First-principles data

Calculations on Sr3BAsO3 in P63/mmc with r2SCAN50 yield a theoretical smallest direct gap of 5.114 eV.
Calculations on silver tetracyanoborate in P-43m with DD-RSH-CAM yield a theoretical smallest direct gap of 9.275 eV.
With DD-PBE0, we obtain for CaSrNI in P63mc a theoretical smallest direct gap of 3.517 eV.
With TM, we obtain for Nb2O2IBr3 in P1 a theoretical smallest direct gap of 1.028 eV.
With TM, we obtain for CsKRb2Te2 in P-3m1 a theoretical smallest direct gap of 1.744 eV.
Calculations on ZnCdMgO3 in R3m with GW (G₀W₀@r2SCAN) yield a theoretical smallest direct gap of 1.978 eV.
With r2SCAN, we obtain for magnesium germanium nitride in R-3m (uniaxial ε_[11-20] = +1%, ε⊥ = 0) a theoretical smallest direct gap of 3.366 eV. Measurements on MgGeN2 (Pna21) find a band gap of 4.28 eV (film, optical transmittance).
Calculations on rhombohedral KNbO3 in R3m (-2% biaxial strain in the (11-20) plane) with HSE06 yield a theoretical smallest direct gap of 4.271 eV.
Calculations on Ga5InP4As2 in P3m1 (keeping the InAl5P4As2 lattice) with GW (G₀W₀@PBEsol) yield a theoretical smallest direct gap of 1.074 eV.
Calculations on Al2In2P3As in R3m with DD-r2SCANH yield a theoretical smallest direct gap of 1.911 eV.
Calculations on SnSi5 in I-4m2 with HSE06 yield a theoretical smallest direct gap of 0.839 eV and a hole mass (harmonic mean over directions) of 0.194 m_e.
Calculations on cesium magnesium bromide in P63/mmc with DD-r2SCANH yield a theoretical smallest direct gap of 6.959 eV.
With PBEsol, we obtain for cubic double perovskite strontium aluminum tantalate (+1.2% uniaxial strain parallel to [001]) a theoretical smallest direct gap of 3.525 eV.
Calculations on Au2S in Pn-3m (at 1 GPa) with GW (G₀W₀@PBEsol) yield a theoretical smallest direct gap of 2.766 eV.
Calculations on titanium nitride bromide in R-3m (uniaxial ε_[11-20] = -3%, ε⊥ = 0) with r2SCAN+D3(BJ) yield a theoretical smallest direct gap of 1.371 eV.
With HSE06, we obtain for Ga2Ag2SeSTe2 in C2 (biaxial ε∥ = +1%, (001) plane) a theoretical smallest direct gap of 1.360 eV, an energy relative to the unstrained cell of 1.227 meV/atom and a mean in-plane stress, positive in tension of 0.726 GPa.
With LDA, we obtain for AlN in F-43m (-0.75% uniaxial strain along [111]) a theoretical smallest direct gap of 4.362 eV. Experimentally, AlN (F-43m) has a smallest direct gap of 5.93 eV (film, spectroscopic ellipsometry).
With ωB97X, we obtain for perovskite potassium tantalate (uniaxial ε_[110] = +1.5%, ε⊥ = 0) a theoretical smallest direct gap of 8.990 eV. In the lab, unstrained KTaO3 (Pm-3m) shows a smallest direct gap of 4.15 eV (295 K, spectroscopic ellipsometry).
With HSE06, we obtain for Ca4Ba3O7 in Immm (keeping the Ba3Sr4O7 lattice) a theoretical smallest direct gap of 3.902 eV.
With r2SCAN, we obtain for AlGaIn2As4 in R3m (keeping the In2GaAlP4 lattice) a theoretical smallest direct gap of 0.910 eV.
Calculations on In2ScGaN4 in Cm (biaxial ε∥ = +2%, (100) plane) with HSE06 yield a theoretical smallest direct gap of 2.313 eV, an energy relative to the unstrained cell of 12.61 meV/atom and a mean in-plane stress, positive in tension of 8.509 GPa.
Calculations on In5NP4 in I-4 with MGGAC yield a theoretical smallest direct gap of 1.100 eV.
With r2SCAN, we obtain for SnSrSSe in Pmm2 a theoretical smallest direct gap of 0.516 eV.
Calculations on ZrKPO5 in C2/c with HSE06 yield a theoretical smallest direct gap of 5.634 eV.